DFT results

Within r2SCAN, VNbO<sub>4</sub> in #113 (ferromagnetic) is found to have a largest spin moment on one atom of 1.752 μB.
SrTiO<sub>3</sub> in #160 was studied in vdW-DF-cx+U (remark: doubtful), where its volume equals 12.1 Å³/atom. Experiment gives SrTiO3 (Pm-3m) a volume of 11.85 Å³/atom (diffraction).
Within rVV10, WSn<sub>3</sub>Te<sub>8</sub> in #187 (fixed WMo<sub>3</sub>Te<sub>8</sub> cell) is found to have a density of states within about 0.4 eV of the Fermi level of 0.605 states/eV per atom.
Within MACE-MPA-0 (machine-learned potential), ordered Na<sub>0.5</sub>Li<sub>0.5</sub>TaO<sub>3</sub> in #146 (uniaxial strain ε = +1.5% along [1-100]) is found to have an energy relative to the unstrained cell of 1.394 meV/atom and a uniaxial stress, positive in tension of 2.492 GPa.
Within revPBE, CuBiBr<sub>4</sub> in #166 is found to have a computed smallest direct gap of 0.743 eV.
Within r2SCAN, orthorhombic NbWHf2O8 in Immm is found to have a computed band gap of 0.00 eV.
MnGa<sub>4</sub> in #229 was studied in PBE, where its volume equals 17.7 Å³/atom.
ordered Ge<sub>0.9</sub>Si<sub>0.1</sub> in #160 (uniaxial strain ε = +2% along [11-20]) was studied in LDA, where its mean transverse strain equals -0.401 %.
Within AM05, HfNiGeSi in #31 (biaxially strained by +2.4% in the (010) plane, cell otherwise fixed) is found to have a density of states within about 0.2 eV of the Fermi level of 0.389 states/eV per atom.
ordered AsTa<sub>0.5</sub>Nb<sub>0.5</sub>O<sub>4</sub> in #6 was studied in HSE06@PBE, where its computed band gap equals 3.29 eV.
Within PBE, B20 CoGe in #198 is found to have a lattice constant a of 4.636 Å, a density of 8.772 g/cm³ and a mean distance to the nearest neighbour of 2.382 Å. Experiment gives it a = 4.631 Å (B20 (FeSi type), X-ray powder diffraction). Experiment gives CoGe (Ni3Sn4 type, C2/m) a density of 8.24 g/cm³ (pycnometric).
FeSi-type RuGe (under 4 GPa pressure) was studied in MACE-MPA-0 (machine-learned potential), where its volume equals 14.3 Å³/atom.